According to PBE, gamma-ZrH (space group P42/mmc) has a bulk modulus of 115 GPa.
At the r2SCAN+rVV10 level, trigonal potassium beryllium fluoride KBe2F5 (space group #150) shows a density of 2.54 g/cm³, an energy above competing phases of 5 meV/atom and a cohesive energy of 5.09 eV/atom.
According to HSE06, hexagonal potassium barium antimonide KBaSb (space group #194) has a computed band gap of 0.8 eV.
According to r2SCAN, tetragonal ScAl2 intermetallic (space group #141) has a formation energy of -0.4 eV/atom. When ScAl2 (Fd-3m) is measured, the formation enthalpy is -141.6 kJ/mol (reaction calorimetry).
According to PBE, hexagonal Sc3Hf3NiGa2 intermetallic (space group #189) has a net magnetic moment of 0.0 μB/atom.
According to HSEsol, cubic silver telluride AgTe3 (space group #229) has a net magnetic moment of 0.0 μB/atom.
At the r2SCAN level, Rh2FeAl (space group Fm-3m) shows a computed band gap of 0.0 eV.
At the PBE level, orthorhombic holmium aluminum silicide Ho2AlSi2 (space group #71) shows a bulk modulus of 91 GPa.
According to HSE06, cubic CsSrCl3 (space group #221) has a computed least direct gap of 6.49 eV, a density of 2.94 g/cm³ and an energy above competing phases of 14 meV/atom.
At the r2SCAN level, cubic MgMnNi4 intermetallic (space group #216) shows a density of 7.01 g/cm³, an energy above competing phases of 34 meV/atom, a cohesive energy of 4.09 eV/atom and a states at Fermi level of 0.74 per eV per atom.
According to r2SCAN, monoclinic lithium aluminum fluoride LiAlF4 (space group #14) has a density of 3.15 g/cm³, an energy above competing phases of 8 meV/atom and a cohesive energy of 5.09 eV/atom.
According to HSE06, cubic perovskite CsMgCl3 has a computed band gap of 5.6 eV. When CsMgCl3 (P63/mmc) is measured, the band gap is 8.5 eV.
According to r2SCAN, orthorhombic iridium silicide Ir5Si3 (space group #55) has a net magnetic moment of 0.0 μB/atom.
At the HSE06 level, rhombohedral thallium chromium sulfide TlCrS2 (space group #160) shows a band gap by HSE06 of 0.40 eV.
According to r2SCAN, orthorhombic RhPt2 intermetallic (space group #62) (remark: the magnetic order is undecided) has a net magnetic moment of 0.5 μB/atom.
According to PBEsol, trigonal LiH6AsO6 (space group #143) has a net magnetic moment of 0.0 μB/atom.
At the r2SCAN+rVV10 level, monoclinic Tl5AsS4 (space group #8) shows a volume of 29 Å³/atom.
According to r2SCAN+rVV10, triclinic Mg5(OH)10·18H2O (space group #1) has a density of 1.92 g/cm³, an energy above competing phases of 26 meV/atom and a cohesive energy of 3.79 eV/atom.
At the HSE06 level, triclinic beryllium aluminum titanium oxide BeAl2TiO6 (space group #2) shows a computed least direct gap of 4.69 eV.
At the r2SCAN+U level, monoclinic strontium cobalt tungsten oxide Sr2CoWO6 (space group #12) shows a density of 6.83 g/cm³ and an energy above competing phases of -38 meV/atom.
At the PBEsol level, tetragonal thorium nickel beryllium silicide ThNi8BeSi4 (space group #140) shows a density of 8.22 g/cm³ and a states at Fermi level of 0.71 per eV per atom.
According to r2SCAN, trigonal thorium rhodium phosphide ThRhP (space group #164) has a density of 10.28 g/cm³, a cohesive energy of 6.38 eV/atom and a states at Fermi level of 0.344 per eV per atom.
At the r2SCAN level, RaMn2OsO6 (space group P1) shows a computed least direct gap of 0.83 eV.
At the HSE06 level, rhombohedral strontium hafnium oxide SrHfO3 (space group #167) shows a computed band gap of 5.8 eV. Experiment gives SrHfO3 (cubic perovskite, Pm-3m) a band gap of 6.1 eV.
At the r2SCAN level, tetragonal sodium aluminum germanide NaAlGe (space group #129) shows a volume of 21 Å³/atom. Experiment gives NaAlGe (P4/nmm) a volume of 21.46 Å³/atom (diffraction).
At the r2SCAN+rVV10, harmonic level, rhombohedral CsOsO3F3 (space group #146) shows a lowest optical phonon at Γ (negative if imaginary) by r2SCAN of 75 cm⁻¹, a highest phonon at Γ without the LO shift by r2SCAN of 989 cm⁻¹, a lowest phonon among the waves that double the cell (negative if imaginary) by r2SCAN of 16 cm⁻¹, a most imaginary phonon (negative, or 0 if there is none) by r2SCAN of 0 cm⁻¹, a mean phonon frequency by r2SCAN of 330 cm⁻¹ and a ratio of the lowest phonon gap's upper edge to its lower (1 if there is no gap) by r2SCAN of 1.74.
At the r2SCAN level, CoO(OH) (space group R3m) (no spin) shows a bulk modulus of 151 GPa.
According to r2SCAN+rVV10, CsTl2NbSe4 (space group I-42m) has a bulk modulus of 21 GPa.
At the HSE06 level, monoclinic BeB2C2 (space group #9) shows a computed least direct gap of 2.27 eV and a density of 2.32 g/cm³.
According to r2SCAN, Ti2Fe2Sn (space group P4/mbm) has a formation energy of -0.1 eV/atom.
At the r2SCAN level, monoclinic lithium chromium molybdenum chloride LiCrMoCl7 (space group #7) shows a computed band gap of 1.5 eV.
At the r2SCAN+U level, orthorhombic NiFeO(PO4) (space group #62) shows a density of 4.33 g/cm³ and an energy above competing phases of -19 meV/atom.